Simulation summary

SrSnI4 (C2/m) by perturbation theory (r2SCAN) => high-frequency dielectric constant used as input to AMSET 4.6
C49 hafnium disilicide, compare: mixture by PBEsol against the same mixture relaxed again => PBEsol energy relative to the mixture of competing phases -63 meV/atom
Mg4Te3Se (Pmm2) by r2SCAN+rVV10 => net magnetic moment μ 0.00 μ_B/atom
Sn4TeS3 (Pm) by optB88-vdW => formation energy per atom -0.46 eV per atom
trigonal diindium trisulfide (P-3m1) by HSE06+D3 => calculated minimum direct band gap 1.96 eV, theoretical density 4.98 g/cc, E_hull (compound itself excluded from the hull) 32 meV/atom; vs experiment: density = 4.8 g/cm³ (γ, layered, stabilised with Sb); In2S3 (β, I41/amd): smallest direct gap = 2.03 eV (300 K, optical)
Mg3HgTe4 (P-43m), temperature: 300, mass of: Hg, mass: 65.4 by Boltzmann equation in r2SCAN+rVV10, with Hg's mass set to 65.4 => off-diagonal share of the phonon thermal conductivity at 300 K from r2SCAN Boltzmann transport with one atomic species assigned a different mass 2.86 %, four-phonon contribution to the total scattering rate of heat-carrying phonons at 300 K with one element's mass modified (BTE, r2SCAN) 31.0 %, phonon mean free path at 50% cumulative lattice thermal conductivity at 300 K (BTE, r2SCAN, one element's mass changed) 90.0 nm, κ_ph,a (300 K, r2SCAN BTE, modified mass for one atomic species) 4.33 W/(m K), phonon thermal conductivity along the b axis at T = 300 K from r²SCAN Boltzmann transport calculations with the mass of one atomic species modified 4.33 W/(m K), lattice thermal conductivity along the c axis at 300 K (BTE, r2SCAN, one element's mass modified) 4.33 W/(m K)
MgZnTi2O6(10-14) surface (R3) by r²SCAN => surface energy 1.06 J/m²
Sc2ZnSi2 (C2/m) by r²SCAN => formation energy per atom -0.67 eV per atom
GdIr(101) surface (Cmcm) by r²SCAN => electron work function 3.83 eV
Ge(SeO4)2 (C2/c) by r²SCAN => electronic dielectric permittivity ε_el (r2SCAN meta-GGA) 2.94
langasite-type barium tantalum gallium silicate by r²SCAN => formation energy per atom -2.91 eV per atom
Ag2GeTe3 (Imm2) by r2SCAN+rVV10 => frequency of the softest of the zone-centre optic and cell-doubling modes from r2SCAN with van der Waals interactions 16 cm-1
skutterudite cobalt triantimonide by r²SCAN => modulus of rigidity 66 GPa, modulus of elasticity 160 GPa; vs experiment: shear modulus = 57 GPa (skutterudite, 298 K, 95% dense), Young's modulus = 148 GPa (ultrasound and nanoindentation)
In2GeTe (I-42d), carriers: electrons by HSE06 => minimum vertical separation between the two lowest conduction bands near the CBM (HSE06, up to 5 eV) 1.18 eV
CaMg4Ir (Cmcm) by r²SCAN => formation energy per atom -0.24 eV per atom
Ag2HgSiSe4 (I-4) by r2SCAN+rVV10 => net magnetic moment μ 0.00 μ_B/atom
moissanite-6H (carborundum) by a calculation of effective masses (r2SCAN on HSE06's structure, without spin-orbit coupling) => energy separation between the highest and second-highest valence bands at the VBM k-point 0.00 eV
Sr3Ta4O12(211) surface (Im-3m) by r²SCAN => surface energy 1.43 J/m²
TiW4 (R-3m) by r²SCAN => intermediate principal plasma energy normalized to the largest 1, solar absorptance α_s (flat surface) 37 %, visible light transmittance of a film 200 nm thick 0.00 %, LSPR quality factor −ε′/ε″ (λ = 555 nm) 0.00, reflectivity at 555 nm 56 %, reflectance contrast between polarisations at 555 nm 1 points
Cu2Al2SeS3 (C2) by DD-RSH-CAM with spin-orbit coupling => calculated E_g 3.60 eV
YHf2N3(0001) surface (P-3m1) by r²SCAN => surface energy 2.24 J/m²
Sc2Rh5ZnB2 (P4/mbm) by r2SCAN+rVV10 => volume per atom 13.0 Å^3/atom
nickelous oxide (NiO) (Fm-3m), gap: HSE06, wavelength: 207, thickness: 500 by r2SCAN+U with independent particles and HSE06's gap, where absorption reaches 1 per μm (remark: by direct transitions alone, 0.51 eV above the indirect gap) => photon energy at which the absorption coefficient reaches 1 μm⁻¹ 4.99 eV
dirubidium rhodizonate (RbC3O3) (C2/m) by r2SCAN+rVV10 => volume per atom 13.3 Å^3/atom; vs experiment: volume = 13.95 Å³/atom (223 K, diffraction)